monoclinic nickel(II) tungstate (space group P2/c, monoclinic), ferromagnetic order by r²SCAN → ΔH<sub>f</sub> -2.00 eV atom⁻¹; vs lab value: NiWO4 (monoclinic, P2/c): formation enthalpy = -1128.8 kJ/mol (298 K)
cubic Ag<sub>2</sub>Li (space group Fd-3m, cubic), (001)-plane biaxial strain: -1% by GGA-PBE → crystallographic density D<sub>x</sub> 6.268 g cm⁻³, mean nearest-neighbour (NN) spacing 2.892 Å, shortest center-to-vertex distance in the Li coordination polyhedron 3.211 Å, first-shell Li bond distance (max.) 3.372 Å, strain along the (001) plane normal 1.229 %
monoclinic ordered Mg<sub>0.5</sub>Zn<sub>0.5</sub>O (space group Cm, monoclinic) by HSE06@PBE → calculated minimum direct band gap 3.711 eV; vs lab value: Mg0.5Zn0.5O (alloy, P63mc): band gap = 4.5 eV (film)
3R-tungsten(IV) selenide (space group R3m, rhombohedral) by HSE06@PBE → calculated minimum direct band gap 2.110 eV; vs lab value: WSe2 (2H, P63/mmc): smallest direct gap = 1.73 eV